According to r²SCAN, Nb3Cu2Pb2 (Cmmm) has a V/N of 20.2 Å³/atom.
At the r2SCAN+U level, Mn15O16 (Immm) (remark: the magnetic order is undecided) shows a net spin moment of 0.16 μ_B/atom.
According to derived from HSE06, and from the study of doping limits (r2SCAN, against HSE06's band edges), ordered Hg0.5Cd0.5O (P4122) has an energy span from the hole-doping limit to the electron-doping limit of 2.13 eV.
According to r2SCAN+rVV10, ordered In0.5Ga0.5Te (Pnma) has a net spin moment of 0.00 μ_B/atom.
At the r²SCAN level, Ca2Hf7O16 (P-31m) shows a V/N of 12.3 Å³/atom. Experiment gives Ca2Hf7O16 (R-3) a volume of 12.21 Å³/atom (diffraction).
At the HSE level, TiSi11N16 (Pm) shows a theoretical band-gap energy of 3.46 eV.
According to r2SCAN+rVV10, Pd2AuSe6 (R-3) has a formation enthalpy of -0.20 eV per atom.
At the r²SCAN level, Sr5Ba4B6N12 (P-43m) shows a formation enthalpy of -1.25 eV per atom.
According to band alignment in G0W0 (on r2SCAN's bands), a (100)-oriented AuCs3I2 surface (Amm2) (remark: about 3.0 eV more on a face of like energy; a learned potential puts a cut that couldn't be used 0.07 J/m² lower) has a G0W0 min(CBO, VBO) vs. Si of -1.50 eV.
At the r²SCAN level, TaTh2 (I4/mcm) shows a net spin moment of 0.00 μ_B/atom.
According to HSE06, as a correction to r2SCAN+rVV10, a (11-20)-oriented N-phase NbNaO3 surface (against: InP) (remark: a learned potential puts a cut that couldn't be used 0.18 J/m² lower) has a HSE06 ionization potential of 7.87 eV and a HSE06 electron affinity of 3.55 eV.
According to r²SCAN, Cr4Gd4SiO20 (I41/a) has a crystal density of 5.47 g/cm3, a decomposition energy (negative if stable) of 17 meV/atom and a crystal binding energy relative to isolated atoms of 5.83 eV per atom.